formula  space group  case  observed  theory  remark  result
Hf₃Ru₄N₇  C2/m, no. 12  -  -  r2SCAN+SOC  doubtful: it includes the strain energy of another functional's geometry  E_form -0.62 eV per atom
Cu₇Ag₂  P3̄1m, no. 162  shear strain of +1.5% between the [0001] and [11̄00] directions  -  DFT (PBEsol)  -  strain energy per atom 0.468 meV/atom; shear stress σ_s 0.778 GPa
MnAl12  Im-3  at 5 GPa  -  hybrid DFT (HSE06)  -  theoretical E_g 0.00 eV
Ge₂Ga₂S₅  P3̄m1, no. 164  -3.6% (0001) biaxial strain  -  hybrid DFT (HSE06)  -  density of states within about 0.2 eV of the Fermi energy 0.094 states/eV per atom
TaMo2Te6  C2/m  -  -  rev-vdW-DF2  doubtful: it includes the strain energy of another functional's geometry  E_form -0.20 eV per atom
Li₂TeCl₆  P3̄1m, no. 162  -  -  rev-vdW-DF2  -  volume per atom 23.4 Å^3/atom
RhCo₃  P6̄m2, no. 187  -  -  RPA@PBEsol  doubtful: it includes the strain energy of another functional's geometry  E_form 0.02 eV per atom
KSnSb  P6₃mc, no. 186  -  optical gap = 0.54 eV (from a Tauc plot for an indirect gap, at an unstated temperature, by diffuse reflectance)  HSE06@PBE  -  theoretical E_g 0.50 eV